AlBN2 (R3m), on the lattice of GaBN2
functional: SCAN
average electron effective mass: 0.43 m₀

rhombohedral Sn<sub>5</sub>STe<sub>4</sub> (R-3m, rhombohedral), P = 8 GPa
functional: N12
calculated VBM–CBM gap: 0.00 eV

monoclinic C<sub>4</sub>S<sub>6</sub> (P2<sub>1</sub>/c, monoclinic)
functional: DFT-PBEsol
remark: doubtful
average electron effective mass: 1.60 m₀

monoclinic BaSe<sub>6</sub> (C2/c, monoclinic)
functional: DFT-PBEsol
remark: doubtful: the gap is so narrow that the bands may be crossed or inverted
calculated VBM–CBM gap: 0.08 eV

tetragonal FeRu<sub>4</sub>In<sub>5</sub> (P4/mmm, tetragonal)
functional: v2-sregTM
density of states within about 0.2 eV of the Fermi energy: 0.902 states/eV per atom
degree of spin polarisation around E<sub>F</sub>: -18.62 %
maximum atom-resolved spin moment: 2.185 μ_B

rhombohedral Cd<sub>3</sub>Hg<sub>2</sub>SSe<sub>4</sub> (R3m, rhombohedral), [0001] axis strained uniaxially by +1%
functional: PET-MAD-S 1.6 (machine-learned potential)
mean atomic volume: 28.6 A^3/atom

rhombohedral BaCa<sub>2</sub>Cu<sub>2</sub>Al<sub>2</sub> (R-3m, rhombohedral)
functional: MACE-MPA-0 (machine-learned potential)
remark: doubtful: it relaxed to a cell whose proportions differ from the given one's by over 8%
formation energy: -0.12 eV atom⁻¹

orthorhombic Mn<sub>2</sub>Co<sub>2</sub>PdPt<sub>5</sub>Ni<sub>6</sub> (Fmm2, orthorhombic)
functional: DFT (r2SCAN)
mean atomic volume: 13.0 A^3/atom

orthorhombic C<sub>3</sub>H<sub>20</sub>N<sub>4</sub>S<sub>10</sub> (Fmm2, orthorhombic)
functional: B1WC
calculated E<sub>g</sub>^dir: 2.552 eV

La2TaNbO8 (C2)
functional: SevenNet-l3i5 (machine-learned potential)
mean atomic volume: 14.2 A^3/atom

monoclinic ZnCuAg<sub>3</sub> (Cm, monoclinic)
functional: DFT (r2SCAN)
density of states within about 0.4 eV of the Fermi energy: 0.261 states/eV per atom

tetragonal Pd<sub>4</sub>Co<sub>5</sub> (I4/mmm, tetragonal)
functional: SOGGA
magnetic moment: 1.15 μB/atom

monoclinic C<sub>2</sub>H<sub>3</sub>HgClN (P2<sub>1</sub>/m, monoclinic)
functional: r2SCAN+D3(BJ)
calculated VBM–CBM gap: 0.00 eV

monoclinic Ca<sub>8</sub>CuNi<sub>3</sub> (Pm, monoclinic)
functional: PET-OMat-S (machine-learned potential)
formation energy: -0.13 eV atom⁻¹

monoclinic LaSc<sub>6</sub>InN<sub>8</sub> (C2/m, monoclinic)
functional: PET-OMat-S+D3(BJ) (machine-learned potential)
remark: without LO-TO splitting
highest phonon wavenumber at q = 0 (without LO–TO splitting): 624 1/cm

monoclinic Ge<sub>2</sub>TeS<sub>3</sub> (C2, monoclinic), +1% strain along [010], no Poisson relaxation
functional: HSEsol
energy at which optical absorption first reaches 10 per micrometre: 3.089 eV
R at 589 nm: 21.01 %
refractive index n (λ = 589 nm): 2.692
optical extinction coefficient at a wavelength of 589 nm: 0.000
refractive index n (λ = 193 nm): 2.015
optical extinction coefficient at a wavelength of 193 nm: 1.847

monoclinic Hg<sub>4</sub>Zn<sub>2</sub>SeTe<sub>5</sub> (Cm, monoclinic)
functional: hybrid DFT (HSE06)
calculated VBM–CBM gap: 0.38 eV

Zr2Fe8Co13B6 (Fm-3m)
functional: DFT-PBE
mean atomic volume: 10.4 A^3/atom

trigonal Cd<sub>2</sub>ZnS<sub>2</sub>Se (P3m1, trigonal), P = 3 GPa
functional: PET-MAD-S 1.6 (machine-learned potential)
wavenumber of the lowest-lying optical phonon at the Brillouin zone centre (negative if imaginary): 28.07 1/cm

monoclinic SnCd<sub>5</sub>SeTe<sub>5</sub> (Pm, monoclinic)
functional: PET-OMat-S (machine-learned potential)
remark: without LO-TO splitting
highest phonon wavenumber at q = 0 (without LO–TO splitting): 164 1/cm

Ba2CdGe2O7 (P-421m)
functional: DFT-PBEsol
calculated E<sub>g</sub>^dir: 3.027 eV

Heusler TiNi<sub>2</sub>Ga
functional: DFT (r2SCAN)
elastic tensor component C<sub>44</sub>: 102.0 GPa
Poisson's ratio (Hill): 0.352
longitudinal sound speed in the polycrystalline material: 5.807 km/s
transverse elastic wave velocity in the polycrystal: 2.773 km/s
elastic-constant Debye temperature T<sub>D</sub>: 400.9 K

HfMo3C2N2 (R-3m)
functional: DFT (LDA)
remark: doubtful: it includes the strain energy of another functional's geometry
formation energy: -0.51 eV atom⁻¹

trigonal NbW<sub>3</sub>S<sub>5</sub>Te<sub>3</sub> (P3m1, trigonal), +3% (0001) biaxial strain
functional: LDA+SOC
density of states within about 0.4 eV of the Fermi energy: 0.283 states/eV per atom

monoclinic C<sub>6</sub>H<sub>6</sub>O<sub>4</sub> (P2<sub>1</sub>, monoclinic), P = 2 GPa
functional: r2SCAN+D3(BJ)
a: 5.303 Å
cell parameter along the b axis: 6.950 Å
lattice constant c: 7.160 Å
crystal density: 1.795 g/cm³
avg. NN distance r<sub>NN</sub>: 1.162 Å
distance from hydrogen to the closest atom in its first coordination shell: 1.075 Å
expt.: C6H6O4 (P21): a = 5.753, b = 7.029, c = 7.815 Å (single crystal, 173 K, single-crystal X-ray diffraction, on the paper's own axes)

tetragonal Cu<sub>5</sub>Zn<sub>4</sub>Al (P4/mmm, tetragonal)
functional: HISS
calculated VBM–CBM gap: 0.00 eV

tetragonal CsBe<sub>4</sub>P<sub>3</sub> (P4/mmm, tetragonal)
functional: DFT-PBEsol
average electron effective mass: 0.35 m₀

triclinic CdAuF<sub>5</sub> (P-1, triclinic)
functional: DFT (r2SCAN)
remark: without LO-TO splitting
highest phonon wavenumber at q = 0 (without LO–TO splitting): 586 1/cm

cubic AgSnBi (P-43m, cubic)
functional: DFT (r2SCAN)
crystal density: 8.806 g/cm³
avg. NN distance r<sub>NN</sub>: 2.944 Å
a: 6.900 Å

FeZnPb2O6 (R3)
functional: DFT-PBEsol
magnetic moment: 0.41 μB/atom

rhombohedral Sc<sub>2</sub>MoS (R-3m, rhombohedral)
functional: MACE-MPA-0 (machine-learned potential)
formation energy: -0.64 eV atom⁻¹

Al3GaO4 (C2), +2% biaxial strain in the (001) plane, other dimensions held
functional: HSE12
energy at which optical absorption first reaches 10 per micrometre: 4.066 eV
R at 589 nm: 11.01 %
refractive index n (λ = 589 nm): 1.993
optical extinction coefficient at a wavelength of 589 nm: 0.000
refractive index n (λ = 193 nm): 1.861
optical extinction coefficient at a wavelength of 193 nm: 0.819